DFT results

| formula | symmetry | theory | K0 [GPa] | lab value |
|---|---|---|---|---|
| TbB4 | P4/mbm, tetragonal | HSEsol | 194 | bulk modulus = 176.1 GPa (powder, 295 K, diamond-cell XRD to 10 GPa) |
| B2 TiCo | Pm-3m, cubic | LAK | 141 | bulk modulus = 154 GPa |
| hcp Tl | - | BEEF-vdW | 23 | bulk modulus = 35.9 GPa (300 K) |
| rocksalt CaO | - | PBE | 105 | bulk modulus = 117 GPa |
| tetragonal TbPO4 | - | r2SCAN | 153 | - |
| NaVSi2O6 | C2/c | rVV10, Reuss's bound, as under hydrostatic pressure | 109 | bulk modulus = 114.7 GPa (single crystal, single-crystal XRD in diamond-anvil cell to 11 GPa) |
| alpha-BeH2 | Ibam | PBEsol, Reuss's bound at 300 K, on the crystal relaxed again in that | 22 | - |
| Lu2O3 | Ia-3, cubic | r2SCANh | 166 | bulk modulus = 139.74 GPa (Mn2O3 type, polycrystal, 293 K, adiabatic, 96% dense, resonance) |
| CaB6 | Pm-3m, cubic | r2SCAN+rVV10 | 157 | bulk modulus = 170 GPa (powder, synchrotron XRD in a diamond anvil cell at room temperature) |
| BeAl2O4 | Pnma, orthorhombic | BEEF-vdW | 214 | bulk modulus = 240 GPa (chrysoberyl, single crystal, 298 K, adiabatic) |
| AlSb | F-43m | optB86b-vdW | 53 | bulk modulus = 58.2 GPa (zincblende) |
| CoCO3 | R-3c, rhombohedral | LAK | 132 | bulk modulus = 125 GPa |
| tetragonal zircon BiVO4 | I41/amd, tetragonal | B3LYP, Reuss's bound, as under hydrostatic pressure | 109 | BiVO4 (C2/c): bulk modulus = 150 GPa |
| rocksalt BaO | - | rev-vdW-DF2 | 75 | bulk modulus = 66.2 GPa (halite, isothermal) |
| calcite CaCO3 | R-3c | r2SCAN, Reuss's bound, as under hydrostatic pressure | 79 | bulk modulus = 73.3 GPa (295 K, Voigt-Reuss-Hill average of measured elastic constants) |
| ScAlO3 perovskite | Pnma, orthorhombic | PET-OMAD, Reuss's bound at 300 K, on a structure that the potential relaxed and DFT didn't | 199 | bulk modulus = 218 GPa (GdFeO3-type perovskite, isothermal, from high-pressure compression) |